Computed values

monoclinic Ni1 Pt1 Si4 Zr2 (space group Pm) by LDA → density of states within about 0.2 eV of the Fermi level 0.290 states/eV per atom
orthorhombic N2 Nb1 Ta1 (space group Fdd2) by PET-OMat-S (machine-learned potential) → bulk modulus 332 GPa
Na2HgO2 (space group I4/mmm), +0.8% biaxial strain in the (001) plane by HSE06@PBE → theoretical band gap 3.19 eV
orthorhombic Ni7 Si8 Zr1 (space group Cmmm) by PET-OMat-S (machine-learned potential) → energy of formation -0.32 eV/atom
orthorhombic Ba1 Mn2 O6 Tm1 (space group Pmn21) by PBE+U → energy of formation -2.69 eV/atom
hexagonal Li8SiO6 (octalithium silicate) (space group P63cm) by LDA → lattice constant a 5.303 Å, lattice constant c 10.41 Å, density 2.352 g/cm³, mean distance to the nearest neighbour 1.810 Å; vs experiment: a = 5.424, c = 10.626 Å (diffraction)
hexagonal Hf1 N2 Ru1 (space group P-6m2) by MS2 → density of states within about 0.2 eV of the Fermi level 0.626 states/eV per atom
orthorhombic Ag3 Mn1 (space group Pmm2) by PBE → density of states within about 0.2 eV of the Fermi level 0.512 states/eV per atom, spin polarisation near the Fermi level -40.08 %, largest spin moment on one atom 3.882 μB
tetragonal Cs1 Nd1 O2 (space group I41/amd) by HSE06 → net moment 0.75 μB/atom
hexagonal C2 Si1 Zr1 (space group P63mc), ε_biax = -2.4% in the (0001) plane by PBEsol → hole mass (harmonic mean over directions) 0.587 m_e, energy relative to the unstrained cell 17.03 meV/atom, mean in-plane stress, positive in tension -8.770 GPa
tetragonal Fe1 N1 O2 Sr1 (space group P4/mmm) by PBE → volume 11.5 Å³/atom
rock-salt tin antimonide by r2SCAN → density of states within about 0.2 eV of the Fermi level 0.385 states/eV per atom, mean Fermi velocity 14.47 10⁵ m/s, shear modulus (Hill average) 31.17 GPa, Young's modulus (Hill average) 79.24 GPa, elastic constant C11 132.8 GPa, elastic constant C12 20.08 GPa
orthorhombic Ag4 Cu1 Ge2 Ni1 (space group Pmm2), cell parameters taken from Ag4CuNiSn2 by PW91 → density of states within about 0.2 eV of the Fermi level 0.361 states/eV per atom
GeSi3 (space group R3m), at 3 GPa by LDA (remark: without LO-TO splitting) → top optical phonon 519 cm-1; vs experiment: Si0.75Ge0.25 (diamond-type random alloy, Fd-3m): highest zone-centre phonon 502 cm⁻¹ (film, 300 K, Raman scattering)
β-sodium disulfide, ε_biax = +3% in the (11-20) plane by PBEsol → theoretical smallest direct gap 1.065 eV
Fe4Ni (space group R-3m), at 6 GPa by PBEsol → theoretical band gap 0.00 eV
CdMg3S3Te (space group P3m1), +1% biaxial strain in the (0001) plane by HSE06@PBE → theoretical smallest direct gap 1.812 eV
monoclinic Al3 As2 In3 P1 Sb3 (space group Cm), at a pressure of 2 GPa by PBEsol → lattice constant a 15.81 Å, lattice constant b 4.211 Å, lattice constant c 10.10 Å, density 4.994 g/cm³, mean distance to the nearest neighbour 2.536 Å, shortest distance from Al to its first shell of neighbours 2.388 Å
orthorhombic Mg3 S5 Zn2 (space group Immm) by MACE-MPA-0 (machine-learned potential) → energy of formation -1.05 eV/atom
HfTiVN3 (space group P3m1) by PBE (remark: doubtful) → density of states within about 0.2 eV of the Fermi level 0.514 states/eV per atom
tetragonal Ni1 Ru1 (space group P4/mmm) by PW91 → volume 12.4 Å³/atom
trigonal S2 Se1 Te3 Zn6 (space group P31m) by HSE06 → theoretical smallest direct gap 1.362 eV
rhombohedral As1 Li2 O6 Ta1 (space group R3), (0001) in-plane biaxial strain of +2.4%, no out-of-plane cell relaxation by PBE → mean distance to the nearest neighbour 1.927 Å, shortest distance from Ta to its first shell of neighbours 1.961 Å, longest distance from Ta to its first shell of neighbours 2.054 Å
orthorhombic BaI2 (barium iodide) (space group Pnma) by r2SCAN (remark: without LO-TO splitting) → top optical phonon 104 cm-1